When bcc Mo is calculated with revPBE, the V/N is 16.0 Å3/atom. Measurements on it find a volume of 15.57 Å³/atom (diffraction).

When orthorhombic KRbAu2O4 [Amm2, orthorhombic] ((001)-plane biaxial strain: -2%) is calculated with PET-MAD-S 1.6+D3(BJ) (machine-learned potential), the V/N is 19.4 Å3/atom.

We ran PET-OMAD-S (machine-learned potential) on rhombohedral WTiCSi [R3m, rhombohedral] and found that its formation energy from the elements is -0.46 eV per atom.

When TaNbP2 [Imm2] (-1% biaxial strain in the (010) plane) is calculated with LDA (remark: without LO-TO splitting), the top zone-centre optical mode is 411 1/cm.

When hexagonal WSeTe [P63mc, hexagonal] is calculated with rev-vdW-DF2, the formation energy from the elements is -0.27 eV per atom.

We ran SevenNet-l3i5 (machine-learned potential) on hexagonal SiO2 [P6322, hexagonal] and found that its V/N is 16.3 Å3/atom. Measurements on SiO2 (P3121) find a volume of 12.62 Å³/atom (diffraction).

When cubic LaB6 [Pm-3m, cubic] ((111)-plane biaxial strain: -3%) is calculated with rSCAN, the computed energy band gap is 0.00 eV.

We ran PET-MAD-S 1.6 (machine-learned potential) on AlTaO4 [Pbcn] and found that its V/N is 10.0 Å3/atom. In experiments on it, the volume is 10.06 Å³/atom (diffraction).

We ran r²SCAN on 15R-ZnS (remark: doubtful: it includes the strain energy of another functional's geometry) and found that its formation energy from the elements is -0.98 eV per atom. In experiments on ZnS (cubic, F-43m), the formation enthalpy is -205.2 kJ/mol, or -1.063 eV/atom (298 K).

We ran PBE on hexagonal Ni4SeTe3 [P-6m2, hexagonal] and found that its total density of states (TDOS) at E_F is 0.522 states/eV per atom.

When monoclinic Fe2PtPdNi8 [Pm, monoclinic] is calculated with PBE, the lattice constant a is 5.142 Å, the cell parameter along the b axis is 3.601 Å, the cell length c is 8.106 Å, the crystallographic density D_x is 10.26 g/cm3, the average nearest-neighbour interatomic distance is 2.476 Å and the lattice angle β of the conventional cell is 107.8 deg.

We ran r²SCAN on tetragonal LaBiAl2O6 [P42/mcm, tetragonal] ((001)-plane biaxial strain: -3%) and found that its electron effective mass m* is 0.43 m_0.

We ran AM05 on rhombohedral Pb2ZrTiO6 [R3m, rhombohedral] (remark: doubtful: it includes the strain energy of another functional's geometry) and found that its total energy with respect to the P4/mmm structure is -21.52 meV per atom.

We ran PBE on rhombohedral YAlO3 [R-3c, rhombohedral] (remark: without LO-TO splitting) and found that its top zone-centre optical mode is 737 1/cm.

When trigonal Al2PAs [P3m1, trigonal] ((0001)-plane biaxial strain: +3.6%) is calculated with PBEsol+D3(BJ), the V/N is 22.2 Å3/atom.

When rhombohedral BiIn2GaSe6 [R3, rhombohedral] (shear strain of +5.4% between the [11-20] and [0001] directions) is calculated with PBEsol, the electron effective mass m* is 0.23 m_0.

When monoclinic MgZn2O3 [Cc, monoclinic] is calculated with HSE06@PBE, the computed energy band gap is 3.18 eV. Measurements on MgZn2O3 (alloy, P63mc) find a band gap of 3.99 eV (film, optical transmission).

When monoclinic TaNb3As2Bi2 [Cm, monoclinic] is calculated with PBE, the V/N is 20.4 Å3/atom.

When orthorhombic Ni3Cu3Si2 [Pmm2, orthorhombic] is calculated with LDA, the mean density of states in a window of roughly ±0.2 eV centred on E_F is 0.482 states/eV per atom.

When smithsonite (ZnCO3) [R-3c] (+2.25% biaxial strain in the (0001) plane, other dimensions held) is calculated with PBEsol, the average nearest-neighbour interatomic distance is 1.469 Å, the shortest Zn–neighbor distance in the first coordination shell is 2.148 Å and the longest Zn–neighbour distance in the first coordination sphere is 2.148 Å.

When trigonal WMoN2 [P3m1, trigonal] (+3.6% strain along [11-20], no Poisson relaxation) is calculated with PBEsol (remark: doubtful), the ΔE vs. the undeformed cell is 24.31 meV per atom.

When cubic SrHfO3 is calculated with GW (G0W0@LDA), the computed E_g (direct) is 6.178 eV. In experiments on SrHfO3 (Pnma), the band gap is 6.1 eV (film, spectroscopic ellipsometry).

When Zr3TiN2 [Pm] is calculated with PET-MAD-S 1.6 (machine-learned potential), the bulk modulus B_0 is 162 GPa.

We ran vdW-DF on trigonal TaNb2WC2 [P3m1, trigonal] ((0001)-plane biaxial strain: -3%) and found that its mean density of states in a window of roughly ±0.4 eV centred on E_F is 0.398 states/eV per atom.

When orthorhombic WAl2 [Cmmm, orthorhombic] is calculated with PBE, the mean density of states in a window of roughly ±0.2 eV centred on E_F is 0.586 states/eV per atom.

We ran LDA on trigonal In3GaSe4 [P3m1, trigonal] (remark: doubtful: the gap is so narrow that the bands may be inverted) and found that its electron effective mass m* is 0.06 m_0.

We ran LDA on a two-dimensional (2D) nanosheet of ScSbSeTe2 (both in-plane lattice constants changed by +2%) (remark: doubtful) and found that its EA is 4.32 eV.

We ran PBE+U on monoclinic Ni2Ti4O9F2 [C2/m, monoclinic] and found that its net magnetization is 0.23 μ_B/atom.

We ran HSE06@PBE on orthorhombic InGaAlP3 [Imm2, orthorhombic] and found that its computed E_g (direct) is 2.315 eV.

When trigonal AsAl3B2N6 [P3m1, trigonal] (pressurized to 6 GPa) is calculated with LDA (remark: doubtful), the mean density of states in a window of roughly ±0.4 eV centred on E_F is 0.207 states/eV per atom.

We ran HSE06@PBE on a two-dimensional (2D) nanosheet of WSSe (both in-plane lattice constants changed by +0.8%) (remark: doubtful) and found that its ionization potential is 5.98 eV.

We ran mBJ on tetragonal La2ScAlO6 [P4/mmm, tetragonal] (pressurized to 2 GPa) and found that its computed energy band gap is 3.47 eV.